Compound & Symmetry & System & Theory & Atomic volume [Å³ per atom] & lab value \\
\hline
Mn2O3 & R-3 & - & r²SCAN & 9.9 & volume = 9.87 Å³/atom (diffraction) \\
Ni$_{4}$Co$_{5}$Rh & P3m1, no. 156 & (0001) in-plane biaxial strain of -2.25% & GGA-PBEsol & 10.5 & - \\
Ni$_{3}$Ta$_{2}$ & P4/nmm, no. 129 & (001) in-plane biaxial strain of +0.5% & SevenNet-l3i5 (machine-learned potential) & 13.7 & - \\
Ag$_{2}$Li$_{7}$ & P$\bar{3}$1m, no. 162 & - & GGA-PBEsol & 17.0 & - \\